Simulation summary

DFT-PBEsol predicts that a (100) film of Pt2GeSi (about 7 Å thick ({110} on the underlying tetragonal axes), with Sn for the outermost Ge) has a theoretical bandgap of 0.00 eV.
DFT-r2SCAN gives the (110) surface of zinc-blende AlP (F-43m) (15.5 Å film) a theoretical bandgap of 1.58 eV. As measured, bulk AlP (F-43m) has a band gap of 2.43 eV.
GW (G0W0@PBE) gives ordered Mg0.25Zn0.75O (Pm-3m) a theoretical bandgap of 2.84 eV. Measurements on Mg0.25Zn0.75O (alloy, wurtzite, P63mc) find a band gap of 3.8 eV (film, 300 K, optical absorption).
DFT-PBE gives a film, in (010) orientation, of FeSb2 (ca. 13 Å thick, outermost antimony exchanged for phosphorus) a theoretical bandgap of 0.00 eV.
DFT-PBEsol predicts that a film, in (110) orientation, of PtNi2 (t_film ≈ 8 Å, surface ∥ parent {100}_cubic, outermost Pt → Pd) has a theoretical bandgap of 0.00 eV.
PBE0@PBE gives the (100) surface of In2AlAs3 (I-4m2) (4.3 Å film) a theoretical bandgap of 2.90 eV.
DFT-HSE06 gives zircon-type HfSiO4 a theoretical bandgap of 7.20 eV. When HfSiO4 (amorphous) is measured, the band gap is 6.0 eV.
DFT-PBE gives the (11-20) surface of InGaPSb (R3m) (film thickness 8.6 Å) a theoretical bandgap of 0.85 eV.
DFT-PBEsol predicts that the (100) surface of Si3GeSn2 (Imm2) (8.2 Å thick hydrogen-passivated film) has a theoretical bandgap of 0.85 eV.
optB86b-vdW gives CoAg (P-6m2) a theoretical bandgap of 0.00 eV.
HSE06@PBE gives In4Al3GaN8 (Pm) a theoretical bandgap of 1.75 eV.
GW (G0W0@PBE) gives Li2ClF (P4/mmm) a theoretical bandgap of 9.78 eV.
DFT-PBEsol predicts that Li4AlGa3O8 (C2) has a theoretical bandgap of 3.40 eV.
DFT (LDA) gives the (001) surface of monoclinic HfO2 (film thickness 10.3 Å) a theoretical bandgap of 3.65 eV. In the lab, bulk HfO2 (monoclinic, P21/c) shows a band gap of 5.8 eV.
DFT-PBEsol gives a (10-10) film of CdTe (about 12 Å thick, with S for the outermost Te) a theoretical bandgap of 0.95 eV.
DFT-r2SCAN gives the (0001) surface of LiZn3 (P63/mmc) (film thickness 6.4 Å) a theoretical bandgap of 0.00 eV.
DFT-PBE predicts that a 2D slab of SrCaCd2Br8 has a theoretical bandgap of 3.25 eV.
PBE0@PBE gives the (10-10) surface of wurtzite GaAs (P63mc) (6.9 Å film) a theoretical bandgap of 2.37 eV. As measured, bulk GaAs (phase not stated) has a band gap of 1.43 eV (E0 gap).
PBE+SOC gives InGa5P3Sb2As (Pm) a theoretical bandgap of 0.33 eV.
DFT-PBE gives KLaAl8 (C2/m) a theoretical bandgap of 0.00 eV.
HSE06@PBE gives the (10-11) surface of ilmenite-type LiNbO3 (R-3) (film thickness 17.3 Å) a theoretical bandgap of 5.60 eV. Experimentally, bulk LiNbO3 (R3c) has an optical gap of 3.7 eV (single crystal).
DFT-PBE gives the (010) surface of TaW3Si8 (Cmmm) (film thickness 7.9 Å) a theoretical bandgap of 0.00 eV.
DFT-PBE predicts that rock-salt CsH has a theoretical bandgap of 2.27 eV. When it is measured, the band gap is 4.4 eV (at zero pressure).
r²SCAN+D3(BJ) predicts that InGaS2 (R3m) has a theoretical bandgap of 1.36 eV.